Simulation summary

CdI2-type SiS2, uniaxially strained by +1% along [11-20] / rev-vdW-DF2 / volume per atom: 18 Å3/atom [experimental value: unstrained SiS2 (I-42d): volume = 21.34 Å³/atom (diffraction)]
La3ZnIn2 [P4/mmm], +0.75% biaxial strain in the (001) plane / PET-MAD-S 1.6 (machine-learned potential) / volume per atom: 29 Å3/atom
Cs2KRbAu2P2 [Pm, no. 6], at a pressure of 8 GPa / DFT-LDA / volume per atom: 24 Å3/atom
Li3Tl [Fm-3m], +1% biaxial strain in the (111) plane / MS1 / volume per atom: 18 Å3/atom [experimental value: unstrained Li3Tl (Fm-3m): volume = 18.55 Å³/atom (diffraction)]
SiGeS3Se [P1, no. 1] / PET-MAD-S 1.6+D3(BJ) (machine-learned potential) / volume per atom: 27 Å3/atom
LaFeGe [I4_1md, no. 109] / r2SCAN+rVV10 (remark: not the ground state) / volume per atom: 22 Å3/atom
BaNiF6 [R-3m, no. 166] / r2SCANh / volume per atom: 13 Å3/atom
MgSnTe2 [R-3m, no. 166], at a pressure of 0.5 GPa / PET-OMAD-S (machine-learned potential) / volume per atom: 28 Å3/atom